Formula  Space group  System  Theory  Remark  Electron work function [eV]  experiment
LaZnAsN(11-20) surface  No. 160  film thickness 5.9 Å  r²SCAN+SOC  -  3.94  -
TiSnSSe3  -  two-dimensional (2D) nanosheet  HSE12s  doubtful  6.16  -
LaY4Se5  R-3m  (11-20) surface, 6.1 Å film  HSEsol  -  2.62  -
HfNb2Se6  C2/m  sheet, 1 layer  r²SCAN+SOC  -  5.27  -
Ta5Sn(010) surface  No. 65  film thickness 13.7 Å  r²SCAN+SOC  -  4.96  -
Heusler ScNi2Ga(110) surface  -  film thickness 4.2 Å  hybrid DFT (HSE06)  -  3.42  -
UCuGe  P-6m2  (11-20) surface, 4.1 Å film  hybrid DFT (HSE06)  doubtful  4.19  -
MgAg3  -  (0001) thin film, around 7 angstroms thick, outermost silver swapped out for zinc  DFT (r2SCAN)  -  4.29  -
L10 NbIr(101) surface  -  film thickness 4.6 Å  DFT (r2SCAN)  doubtful: the cells may differ in a second way, such as a distortion that only some of them made, so their differences needn't come from the stated change  4.30  -
La8PdSn2  -  (001) film, about 13 Å thick (on the ordered crystal's own axes), with Sc for the outermost La  DFT (r2SCAN)  -  3.31  -
WRh5(10-10) surface  No. 189  film thickness 12.2 Å  DFT-PBEsol  -  4.60  -
Nb2Pt2Se3STe4  -  two-dimensional (2D) nanosheet  DFT (LDA)  doubtful  4.68  -
NiAl(11-20) surface  No. 156  film thickness 6.8 Å  DFT-PBEsol  -  4.40  NiAl (CsCl structure (B2), Pm-3m): work function 4.81 eV ((110) face, photoemission low-energy cutoff)
Ti2Ge(11-20) surface  No. 194  film thickness 13.4 Å  r²SCAN+D3(BJ)+SOC  doubtful  4.28  -
ScHf3Pt2  Pmc21  (010) surface, 8.1 Å film  MS0  -  3.60  -
SrPd2Sb2  -  (100) thin film, with a thickness of about 14 Å  hybrid DFT (HSE06)  -  4.15  -
MoRuGe  P-6m2  (11-20) surface, 8.4 Å film  HSEsol+SOC  -  4.65  -
Ti6C3N2(110) surface  No. 12  film thickness 8.7 Å  hybrid DFT (HSE06)  -  2.78  -
Hf4RuZn3  P4/mmm  (110) surface, 11.5 Å film  DFT (r2SCAN)  -  4.36  -
LaRhGe(001) surface  No. 12  film thickness 10.4 Å  r²SCAN+SOC  -  2.52  -
IrN2  P21/c  (001) surface, 9.3 Å film  DFT (r2SCAN)  -  5.09  -
LaPdGa(10-10) surface  No. 189  film thickness 12.4 Å  hybrid DFT (HSE06)  -  2.38  -
Ru2PtCuAl2(110) surface  No. 123  film thickness 8.5 Å  hybrid DFT (HSE06)  -  4.74  -
MoRh3Zn2(101) surface  No. 123  film thickness 5.4 Å  DFT (r2SCAN)  -  4.20  -